## CoGe2 [Cmce, No. 64], +1.5% biaxial (001) strain at constant perpendicular cell length
r2SCAN+SOC results
computed band gap: 0.00 eV
experiment: unstrained CoGe2 (phase not stated): band gap 0 eV (metallic, no gap)

## gamma-Ge3N4 [Fd-3m, No. 227], under 10 GPa pressure
GGA-PBEsol results
static permittivity: 14.6
experiment: Ge3N4 (phase not stated): static permittivity 6.5 (film)

## ordered Cd0.75Zn0.25Te [Amm2, No. 38], uniaxial strain ∥ [100]: -3%
bond-order (force field) results
volume: 31.9 Å³ per atom

## TiMoCo6 [P4/mmm, No. 123]
PET-OMat-S (machine-learned potential) results
elastic constant C44: 160.1 GPa
Poisson's ratio (Hill average): 0.261
longitudinal speed of sound in a polycrystal: 6.300 km/s
transverse speed of sound in a polycrystal: 3.581 km/s
elastic Debye temperature: 526.0 K

## WMo2Ta [P4/mmm]
GGA-PBEsol results
energy of formation: -0.13 eV per atom

## Ba3MgAg2 [P4/mmm]
AM05 results
energy of formation: -0.09 eV per atom

## ordered Si0.5Ge0.25Sn0.25 [P3m1, No. 156]
r²SCAN results
density of states within about 0.2 eV of the Fermi level: 0.070 states/eV per atom

## Ga2AlPSb2 [Imm2, No. 44]
r²SCAN results
mean electron mass: 0.26 electron masses

## GdGa3O6 [R3, No. 146]
RS-DDH results
net moment: 0.70 μB per atom

## ZrAuBr6 [P-1]
r2SCAN+rVV10+SOC results
volume: 29.2 Å³ per atom

## SrMoF6 [C2/m], +1.5% biaxial strain in the (100) plane, other dimensions held
GGA-PBEsol results
net moment: 0.25 μB per atom

## CaPb2SnTe4 [P2/m], +1.2% uniaxial strain along [001]
DD-r2SCANH results
computed band gap: 0.90 eV

## CdSnS2 [P4/mmm]
GGA-PBEsol results
volume: 21.5 Å³ per atom

## MgCu2VTe4 [I-42m]
r²SCAN results
net moment: 0.13 μB per atom

## HgS [P63mc]
PET-OMat-S (machine-learned potential) results
lowest optical phonon at the zone centre (negative if imaginary): 15.04 cm⁻¹

## Mg3Cd5S8 [R3m]
MS-B86bl results
remark: doubtful: it includes the strain energy of another functional's geometry
energy of formation: -0.89 eV per atom

## Ba2ZrSnO6 [P4/mmm, No. 123]
B1WC results
computed band gap: 3.81 eV
experiment: BaZr0.5Sn0.5O3 (alloy, Pm-3m): band gap 4.2 eV (UV-vis diffuse reflectance at room temperature)

## orthorhombic PbBr2, under 4 GPa pressure
r²SCAN results
volume: 27.8 Å³ per atom
experiment: PbBr2 (Pnma) at ambient pressure: volume 30.34 Å³/atom (diffraction)

## ScGaTe3 [Cmc21, No. 36]
PET-OMat-S+D3(BJ) (machine-learned potential) results
remark: without LO-TO splitting
top optical phonon: 246 cm⁻¹

## NbWSi2C4 [P3m1]
MACE-MPA-0 (machine-learned potential) results
volume: 11.9 Å³ per atom

## HgP2 [P63/mmc, No. 194]
HSE results
remark: doubtful: it relaxed to a cell whose proportions differ from the given one's by over 8%
lowest optical phonon at the zone centre (negative if imaginary): 10.30 cm⁻¹

## LaAsS2 [Cm, No. 8]
HSE results
computed band gap: 1.32 eV

## Ta4Ti3 [P6/mmm]
SevenNet-l3i5 (machine-learned potential) results
volume: 17.8 Å³ per atom

## CsPbBiF6 [P312]
PET-MAD-S 1.6 (machine-learned potential) results
energy of formation: -2.62 eV per atom